Crystal  Symmetry  System  observed  Method  Volume [Å³ per atom]
zinc blende gallium monoarsenide  F4̄3m, #216  ε_biax = -1.2% in the (110) plane  unstrained GaAs (F-43m): volume 22.59 Å³/atom (diffraction)  DFT (PBE)  23.3
monoclinic TiMo₇  P2/m, #10  -  -  DFT (PBEsol)  15.3
half-Heusler LiMgP  F4̄3m, #216  -  -  PET-OMat-S (machine-learned potential)  18.0
trigonal Ge₆O  P3̄1m, #162  at a pressure of 20 GPa  -  DFT (PBEsol)  14.3
orthorhombic Au₃Cu₃Sn₂  Amm2, #38  -  -  PET-OMat-S (machine-learned potential)  17.5
trigonal CdZnSeTe  P3m1, #156  -  -  r2SCAN meta-GGA  28.7
tetragonal AlCu  P4/mmm, #123  ε_biax = +2.25% in the (001) plane  unstrained AlCu (C2/m): volume 14.03 Å³/atom (diffraction)  vdW-DF-cx  13.6
Cd2Hg2SeTe3  Cm  -  -  Stillinger-Weber (force field)  32.2
orthorhombic WRu₄Ir  Amm2, #38  -  -  PET-OMat-S (machine-learned potential)  14.3
spinel CdY₂S₄  -  -  -  DFT (PBEsol)  24.7
orthorhombic Pb₂AsNbO₆  Pmm2, #25  -  -  DFT (PBE)  15.7
tetragonal SrAl₂ZrO₆  I4̄2m, #121  at a pressure of 5 GPa  -  PET-OMat-S (machine-learned potential)  10.2
trigonal Sn₃SSe₅  P3m1, #156  uniaxial [0001] strain of -3%  -  PBE+D3(BJ)  24.4
rock salt zirconium(II) oxide  Fm3̄m, #225  -  volume 12.33 Å³/atom (diffraction)  r2SCAN meta-GGA  12.0
bcc aluminium  -  -  Al (Fm-3m): volume 16.60 Å³/atom (diffraction)  SevenNet-l3i5 (machine-learned potential)  16.7
YSc  P-6m2  +1.5% uniaxial strain along [0001]  -  PET-MAD-S 1.6 (machine-learned potential)  29.6
rhombohedral Cr₃VSi₄  R3, #146  -  -  DFT (PBE)  12.4
hexagonal Mg₂Ni  P6₂22, #180  at a pressure of 20 GPa  -  DFT (PBEsol)  13.8
Pd2Ge  P63/mmc  -  -  DFT (PBE)  15.3
orthorhombic AgCuCoSn  Pmm2, #25  -  -  PET-OMat-S (machine-learned potential)  15.4
half-Heusler IrMnSb  -  uniaxial [001] strain of -2.4%  -  MACE-MPA-0 (machine-learned potential)  18.9
GaAl2P2N  Imm2  -  -  r2SCAN meta-GGA  16.8
cubic CsO₄Cl  -  ε_biax = +1.6% in the (001) plane  unstrained CsO4Cl (F-43m): volume 21.01 Å³/atom (diffraction)  PW91  21.4
rhombohedral Zn₅Sb  R32, #155  -  -  DFT (PBEsol)  18.5
PdAl  Pnma  -  -  SevenNet-l3i5 (machine-learned potential)  14.6
Pb2Ge2Se3Te  Pm  -  -  rev-vdW-DF2  28.6
monoclinic Sr₆Ru₂ZnO₁₂  C2/m, #12  at a pressure of 9 GPa  -  PET-OMat-S+D3(BJ) (machine-learned potential)  13.0
orthorhombic Ti₃SiO₈  Cmmm, #65  -  -  RPBE  10.2
rhombohedral HgZnTe₂  R3m, #160  -  -  DFT (PBE)  33.1
TiSi2O6  C2  -2.4% biaxial strain in the (001) plane  -  rigid-ion Morse (force field)  13.7
Ga2AlInAsBi3  Cm  -  -  DFT-LDA  29.8
rhombohedral SbBN₂  R3m, #160  -  -  r2SCAN meta-GGA  10.6